Calculated properties

HgMnO<sub>3</sub> [#2] by r²SCAN+U → m<sub>h</sub> at 13° to [001] 3.4 m₀, hole effective mass m<sub>h</sub>* at 19° from [010] 5.7 m₀, hole effective mass at 5° from the a* axis 6.0 m₀
GeS [#63] by r²SCAN+rVV10 → m<sub>h</sub>* (∥ a) 0.099 m₀, m<sub>h</sub>* along c 0.13 m₀, m<sub>h</sub>* (∥ b) 0.54 m₀; vs measured: GeS (orthorhombic layered, Pnma): hole mass 1.59 m_e (along b, 77 K, ARPES), hole mass 2.44 m_e (along c, 77 K, ARPES)